DFT results

crystal	space group	system	theory	remark	computed VBM–CBM gap [eV]	measured
Fe7Ni3	C2/m	uniaxial strain ∥ [001]: +2%, transverse dimensions constant	HSE	-	0.00	-
SrSc2S3O	Cmc21	+0.75% biaxial strain in the (001) plane	HSE	-	2.05	-
GaOBr	Pmmn	-	rVV10	-	1.85	-
CdTiO3	I4/mcm	-	r2SCANh	-	3.11	CdTiO3 (phase not stated): band gap = 2.8 eV
Pb5GeO8	P-1	-	PBE0	-	4.02	-
ordered Ga0.8Al0.2P	R3m	(0001)-plane biaxial strain: +0.8%	r²SCAN	-	1.84	-
CuO2F	C2221	keeping the AuO2F lattice	HSEsol	-	1.36	-
TiTaMo4	Cmmm	-	rMS-RPBEl	-	0.00	-
Au7AgCuSn3	Imm2	uniaxial strain ∥ [010]: +2.4%, transverse dimensions constant	HSE	-	0.00	-
RaMnTeO6	P312	at 6 GPa	HSE	-	3.77	-
PtPd2Tl	P4/mmm	(001)-plane biaxial strain: +0.8%	r²SCAN	-	0.00	-
Ag4Sn	C2/m	under biaxial strain of +3.6% in the (100) plane, other dimensions fixed	optB88-vdW	-	0.00	-
Lu2SiSe	R-3m	-	HSE	-	0.00	-
InSe	C2/m	(100)-plane biaxial strain: -1.5%	rVV10	doubtful: it relaxed to a cell whose proportions differ from the given one's by over 8%	0.44	unstrained InSe (phase not stated): band gap = 1.32 eV (0 K)
Cd2Hg4S5Se	P3m1	-	HSE	-	0.71	-
Cr3Si-type V3Ni	-	-	GGA-PBEsol	-	0.00	band gap = 0 eV (A15, a metal, no gap)
Cd2OSe	P4/nmm	keeping the Ca2OSe lattice	TPSS	-	0.00	-
La4N2O3	C2/m	(001)-plane biaxial strain: +2.4%	GGA-PBEsol	-	1.64	-
CrZn3	I4/mmm	FM	HSE	-	0.00	-
fergusonite GdNbO4	-	(001)-plane biaxial strain: +2%	r²SCAN	-	4.28	unstrained GdNbO4 (monoclinic fergusonite, C2/c): band gap = 4.93 eV (powder, UV-vis diffuse reflectance)
Au2Sn3Pb	Pn-3m	-	HISS	-	0.00	-
Mg6SnSiNF	F-43m	-	r²SCAN	-	0.00	-
Ni2Pd4Cu3Sn3	P3m1	keeping the Ni2Ag4Cu3Sn3 lattice	DFT-LDA	-	0.00	-
C4Cl3CoO4Si	R3	[11-20] axis strained uniaxially by -1.5%	r2SCAN+rVV10	-	4.10	-